Computed values

Formula, Space group, Case, Method, Remark, Result, expt.
cubic CaTmAu2, Fm-3m, -, MS2, -, average volume per atom 21.9 Å^3/atom, -
orthorhombic Y6Al3O, Cmc2_1, -, r2SCAN+rVV10, -, formation energy -0.87 eV atom⁻¹, -
orthorhombic LaInN2, Pna2_1, -, HSEsol, -, calculated energy band gap 2.31 eV, -
KBa7Cu4(AsO4)7(SO4), Pm, -, r2SCAN+U, -, formation energy -2.09 eV atom⁻¹, -
cubic NiVTcO7, P2_13, -, r2SCAN+U+rVV10, -, highest magnetic moment on any atom 1.66 μB; saturation magnetization 0.00 T; energy change from FM to the most stable non-FM ordering -4 meV per magnetic atom, -
orthorhombic Mg2SiO4, Cmc2_1, -, DFT-r2SCAN, -, optical dielectric constant calculated with r2SCAN 3.08, -
hexagonal Th5Si3, P6_3/mcm, -, DFT-r2SCAN, -, theoretical density 9.52 g cm⁻³; formation energy ΔE_cp relative to the most competing phases 85 meV per atom; cohesive energy per atom 6.02 eV atom⁻¹; electronic density of states at the Fermi level N(E_F) 0.58 per eV per atom, -
orthorhombic TiSn7O16, Immm, -, DFT-r2SCAN, -, theoretical density 6.61 g cm⁻³; formation energy ΔE_cp relative to the most competing phases 15 meV per atom; cohesive energy per atom 5.08 eV atom⁻¹, -
LiEuAs, Pnma, (102) surface, DFT-r2SCAN, -, "E_ad (intact NH3, r2SCAN) -0.83 eV", -
tetragonal Cs2MgSnSe4, I-42m, -, DFT-HSE06, -, calculated direct band gap 2.89 eV, -
monoclinic Ag2HgSnSe3S, Cm, -, G0W0 with spin-orbit coupling, -, calculated energy band gap 0.34 eV, -
orthorhombic CeRhAuSi, Cmcm, -, DFT-r2SCAN, -, theoretical density 9.83 g cm⁻³; formation energy ΔE_cp relative to the most competing phases -15 meV per atom; cohesive energy per atom 5.40 eV atom⁻¹; electronic density of states at the Fermi level N(E_F) 0.60 per eV per atom, -
GaSi23, Pm-3n, (310) surface, DFT-r2SCAN, perhaps lowered by a distortion, γ_surf 1.07 J/m^2, -
monoclinic Ba4Ti4Ge5O22, C2/m, Ge-site vanadium, "the study of a defect (r2SCAN, against HSE06's band edges, with one trapped carrier's self-interaction removed)", -, ΔE_f of the defect at midgap under optimal growth conditions for its formation -0.69 eV, -
(20-1) triclinic CuGaCOCl4 surface, P-1, -, r2SCAN+rVV10, perhaps lowered by a distortion, γ_surf 0.36 J/m^2, -
orthorhombic SnWO4, -, -, r2SCAN+U, -, average volume per atom 13.8 Å^3/atom, volume 13.65 Å³/atom (diffraction)
tetragonal Ba2CrS4, I4/mmm, -, DFT-r2SCAN, -, magnetization M 0.00 μB/atom, -
(100) cubic MgRuAl2 surface, Fm-3m, -, RPBE, -, RPBE adsorption energy of H -0.22 eV, -
orthorhombic InGaF4, Cmcm, -, DFT-r2SCAN, -, average volume per atom 15.8 Å^3/atom, -
tetragonal Nb3Be2, P4/mbm, -, DFT-r2SCAN, -, modulus of rigidity 77 GPa; Young's modulus E 201 GPa, -
(21-34) rhombohedral Ti6TaRu7 surface, R-3, -, DFT-r2SCAN, -, work function φ 3.67 eV, -
Hf3TaTl2B6, P3m1, -, DFT-r2SCAN, -, theoretical density 12.54 g cm⁻³; cohesive energy per atom 6.38 eV atom⁻¹; electronic density of states at the Fermi level N(E_F) 0.228 per eV per atom, -
monoclinic Li4Sc3Zr7Ir8Cu3Sn6Sb4, Pm, -, DFT-r2SCAN, -, formation energy -0.84 eV atom⁻¹, -
triclinic LiYMo6Se8, P1, "neutral vacant Se site, Se-rich conditions", DFT-r2SCAN, -, energy of formation 3.08 eV, -